GGA-PBEsol run on AgAu2Pt in F-43m finished: lowest Γ-point phonon frequency excluding acoustic modes (imaginary reported as negative) = 95.10 1/cm
GFN1-xTB (tight binding) run on HfTi3O8 in Cm, at 5 gigapascals finished: calculated energy gap = 1.87 eV
GGA-PBE run on TaNbN2 in P-6 (remark: doubtful: it includes the strain energy of another functional's geometry) finished: formation energy per atom = -1.17 eV per atom
r²SCAN run on HgZnS2 in P63mc finished: lattice parameter a = 3.973 Å, unit-cell parameter c = 13.22 Å, ρ = 6.064 g/cm^3, mean nearest-neighbour distance = 2.387 Å, d_min(Hg–first shell) = 2.523 Å, longest Hg–X distance (X = first-shell neighbor) = 2.536 Å
MACE-MPA-0 (machine-learned potential) run on RuNiCo in P3m1 finished: C44 = 113.4 GPa, maximum zone-centre vibrational frequency of the computational cell = 239.8 1/cm
LAK run on WSiC2 in P3m1 (remark: doubtful: it includes the strain energy of another functional's geometry) finished: formation energy per atom = 0.24 eV per atom
PBE+D3(BJ) run on ScAl2B3N6 in Amm2, on the lattice of GaAl2B3N6 finished: electron effective mass = 0.47 m0
GGA-PBEsol run on CaMg2Sb2 in P-3m1 finished: lowest Γ-point phonon frequency excluding acoustic modes (imaginary reported as negative) = 81.79 1/cm
WC run on L12 PtNi3 finished: total magnetic moment per atom = 0.60 μB/atom; vs expt.: saturation moment per atom 0.415 μB (Cu3Au type, 0 K, ordered state)
PBE+U run on CaCu3V4O12 in C2/m finished: lattice parameter a = 10.47 Å, lattice constant b = 7.396 Å, unit-cell parameter c = 7.383 Å, interaxial angle β in the conventional cell = 134.8 deg
WC run on CoNi3 in R-3m, uniaxial [0001] strain of -1.5% finished: total magnetic moment per atom = 0.85 μB/atom; vs expt.: unstrained CoNi3 (Fm-3m): saturation moment per atom 0.9 μB (extrapolated to 0 K and infinite field, magnetic induction)
revPBE run on TiSnO4 in Cmmm finished: atomic volume = 11.8 Å³/atom
optB88-vdW run on B1-MoN finished: density of states within about 0.2 eV of the Fermi energy = 0.907 states/eV per atom
MACE-MPA-0 (machine-learned potential) run on HfSiC2 in P3m1, -1% uniaxial strain along [0001] (remark: doubtful: it relaxed to a cell whose proportions differ from the given one's by over 8%) finished: strain energy = 0.550 meV atom⁻¹, uniaxial stress σ (positive in tension) = -1.464 GPa
GGA-PBE run on MgAlCH in P4/mmm, +1.5% uniaxial strain along [110], other dimensions held finished: density of states within about 0.2 eV of the Fermi energy = 0.105 states/eV per atom
HSE06@PBE run on Nb2O5 in Pmmn, uniaxial [001] strain of -2% finished: calculated energy gap = 3.90 eV; vs expt.: unstrained Nb2O5 (U3O8 type): band gap 3.3 eV
GGA-PBE run on SiC3 in R3m, -0.75% biaxial strain parallel to (0001) finished: calculated energy gap = 1.31 eV
GFN1-xTB (tight binding) run on Ge3Si5 in P3m1, -1% biaxial strain parallel to (0001) finished: atomic volume = 22.5 Å³/atom
GGA-PBEsol run on Pb2RuSnO6 in C2/m finished: atomic volume = 12.9 Å³/atom
r2SCAN+rVV10 run on Ru3Ni in Cmc21, -2% uniaxial strain along [001] finished: calculated energy gap = 0.00 eV
r²SCAN run on Ag3Zn in Pm-3m, on the lattice of Pt3Zn finished: density of states within about 0.2 eV of the Fermi energy = 0.242 states/eV per atom, mean Fermi velocity ⟨v_F⟩ = 13.13 10⁵ m/s
LDA run on face-centered cubic Ta finished: atomic volume = 17.6 Å³/atom; vs expt.: Ta (P-421m): volume 18.44 Å³/atom (295 K, diffraction)
PET-OMat-S (machine-learned potential) run on Mg2CdHgTe4 in Cm, -1% biaxial strain parallel to (010) finished: strain energy = 1.292 meV atom⁻¹, average of the two in-plane principal stresses (tension taken as positive) = -0.575 GPa
PET-MAD-S 1.6+D3(BJ) (machine-learned potential) run on 3R-MoS2 in R3m finished: atomic volume = 17.8 Å³/atom; vs expt.: volume 17.61 Å³/atom (diffraction)
PET-OMat-S (machine-learned potential) run on BAl3PSbAs2 in Amm2 finished: lowest Γ-point phonon frequency excluding acoustic modes (imaginary reported as negative) = 81.07 1/cm
optB86b-vdW run on BiSbTe3 in R3m, uniaxial [11-20] strain of -3% (remark: doubtful: the gap is so narrow that the bands may be crossed or inverted) finished: calculated energy gap = 0.02 eV
SevenNet-l3i5 (machine-learned potential) run on MnFePd6 in P4/mmm finished: formation energy per atom = -0.11 eV per atom
HSEsol run on ZrSSe, 2D sheet finished: calculated energy gap = 1.57 eV
GFN1-xTB (tight binding) run on PbSi5N8 in R-3m, same cell size and shape as GeSi5N8 finished: Voigt–Reuss–Hill shear modulus = 173.3 GPa, E_VRH = 429.2 GPa, C11 = 496.8 GPa, C12 = 136.8 GPa, C13 = 165.7 GPa
rev-vdW-DF2 run on Cs2Pb2Br3Cl3 in R-3m, +2% biaxial strain parallel to (0001) finished: strain energy = 2.222 meV atom⁻¹, average of the two in-plane principal stresses (tension taken as positive) = 0.447 GPa
GGA-PBEsol run on Ru3Ga in Fm-3m finished: formation energy per atom = 0.13 eV per atom
GGA-PBEsol run on Hf2ZrSiO8 in I-4m2, +0.75% biaxial strain parallel to (001) finished: lattice parameter a = 6.773 Å, unit-cell parameter c = 6.351 Å, ρ = 6.887 g/cm^3, mean nearest-neighbour distance = 1.846 Å, d_min(O–first shell) = 1.658 Å, strain perpendicular to the (001) plane = -0.486 %